## MoSe2, sheet, -0.5% uniaxial strain along a shortest lattice vector
HSE03 results
IP: 5.6 eV

## SnO (tin monoxide) in Pmn21
r2SCAN results
remark: doubtful: it includes the strain energy of another functional's geometry
formation enthalpy: -1.3 eV per atom
expt.: SnO (tetragonal, P4/nmm): formation enthalpy = -286 kJ/mol, or -1.48 eV/atom

## Bi5SbTe6 in P3m1
LDA results
remark: doubtful: it includes the strain energy of another functional's geometry
formation enthalpy: -0.2 eV per atom

## As2Ga4PSb in I-42m
PBEsol results
remark: without LO-TO splitting
top zone-centre optical mode: 347 1/cm

## CdSeO3 (cadmium selenite) in Pnma, (010) in-plane biaxial strain of +0.8%
PBE results
volume: 15 Å^3/atom
expt.: unstrained CdSeO3 (Pnma): volume = 13.43 Å³/atom (298 K, diffraction)

## ordered NiGe0.25Si0.75 in Pm, (001) in-plane biaxial strain of -3%, no out-of-plane cell relaxation
PBEsol results
electronic DOS in a window of about ±0.2 eV centered on the Fermi energy: 0.277 states/eV per atom
E_strain: 31.59 meV atom⁻¹
average in-plane normal stress (+ tensile, − compressive): -14.85 GPa

## Li2CdFeF7 in Ima2
PBE+U results
maximum site-projected spin moment: 4.430 Bohr magnetons

## CaTe3 in P4/mmm
PBE+D3(BJ) results
Fermi velocity averaged over the Fermi surface: 15.46 10⁵ m/s

## hexagonal chromium disilicide, -1.2% [0001] uniaxial strain
PET-OMat-S+D3(BJ) (machine-learned potential) results
E_strain: 1.904 meV atom⁻¹
uniaxial stress (+ tensile, − compressive): -4.353 GPa

## HfO6PbSr2 in P4/mmm
PBEsol results
bulk modulus B: 150 GPa

## Ba2ZrSnO6 in P4/mmm
rSCAN results
average electron effective mass: 0.32 m0

## Cu2GeMg2O8Si in Imm2, (100) in-plane biaxial strain of +2.4%
PBEsol results
electronic DOS in a window of about ±0.4 eV centered on the Fermi energy: 0.323 states/eV per atom
spin polarization near the Fermi level: -73.23 %
maximum site-projected spin moment: 0.584 Bohr magnetons
average in-plane normal stress (+ tensile, − compressive): 7.384 GPa